Computed values

CsTiO6I (P312) by TASK -> theoretical band-gap energy 3.0 eV
HfSn4S10 (C2/m) by M06-SX -> theoretical Eg (direct) 2.349 eV
YTaAs (I4/mmm), +1.5% (001) biaxial strain by r2SCAN meta-GGA -> lattice parameter a 4.052 Å, unit-cell parameter c 15.22 Å, calculated density 9.167 g/cm^3, average nearest-neighbour interatomic distance 2.849 Å, minimum first-shell distance around Y 2.952 Å, distance from Y to its farthest first-shell neighbor 3.038 Å
MgLa2TiO6 (C2/m), +1.2% uniaxial strain along [001] by CHGNet 0.3.0+D3(BJ) (machine-learned potential) -> volume per atom 12 Å³ per atom; vs experiment: unstrained MgLa2TiO6 (P21/c): volume 12.10 Å³/atom (diffraction)
Al7AsSb6 (R3m) by DFT (PBEsol) -> formation enthalpy -0.1 eV atom⁻¹
chalcopyrite CuBSe2 (I-42d), +1.5% (001) biaxial strain by r²SCAN+D3(BJ) (remark: without LO-TO splitting) -> top zone-centre optical mode 582 cm^-1
BaScSiF (P4/nmm), +1.5% biaxial strain in the (100) plane by r2SCAN meta-GGA (remark: without LO-TO splitting) -> top zone-centre optical mode 315 cm^-1
RbKCd2As2 (P-3m1) by HSE06 hybrid DFT -> theoretical band-gap energy 0.5 eV